## TiAl6 (space group C2/m, no. 12)
HSE06 hybrid DFT results
density of electronic states g(E) within roughly 0.4 eV on either side of the Fermi level: 0.481 states/eV per atom

## Pb2CdSnSe4 (space group R3m, no. 160), (11-20) facet, d_slab = 6.3 Å
DFT (PBEsol) results
remark: doubtful: the gap is so narrow that the bands may be crossed or inverted
calculated band gap: 0.1 eV

## RbLiSe (space group P4/nmm, no. 129), (100) facet, d_slab = 6.8 Å
vdW-DF-C09 results
ionisation energy: 3.8 eV

## KTlAu2Te2 (space group P-3m1, no. 164), (11-20) facet, d_slab = 11.6 Å
HSE06 hybrid DFT results
calculated band gap: 1.4 eV

## Ga5N3Se3 (space group Pmm2)
MS2 results
calculated band gap: 0.0 eV

## Pb2CdSeTe2 (space group C2/m, no. 12), (110) facet, d_slab = 12.5 Å
DFT (PBEsol) results
calculated band gap: 0.8 eV

## hexagonal GaTe, Sc substituting for Ga, 1/16 substitution
HSE06 hybrid DFT results
calculated largest spacing between adjacent energy levels near the Fermi level: 0.905 eV
calculated E_LUMO − E_HOMO: 0.905 eV
measured: GaTe (P63/mmc): smallest direct gap 1.45 eV (film, optical transmission)

## Ta2RuSi2 (space group C2/m), (100) surface, 8.6 Å film
r2SCAN-L results
E_vac − E_F: 4.2 eV

## SrY2Sn9 (space group P4/mmm, no. 123)
BEEF-vdW results
density of electronic states g(E) within roughly 0.4 eV on either side of the Fermi level: 0.489 states/eV per atom

## AuPd2InSn2 (space group P-3m1), (10-10) surface, 7.9 Å film
r2SCAN+SOC results
remark: doubtful: it includes the strain energy of another functional's geometry
γ_surf: 0.5 J m⁻²

## Li2BaAs2 (space group I4/mmm, no. 139)
HSE06 hybrid DFT results
calculated smallest valence-to-conduction band gap at the same k-point: 1.056 eV

## Ru3Ir2NiAl2 (space group P4/mmm, no. 123), (110) facet, d_slab = 7.7 Å
HSE06 hybrid DFT results
E_vac − E_F: 5.1 eV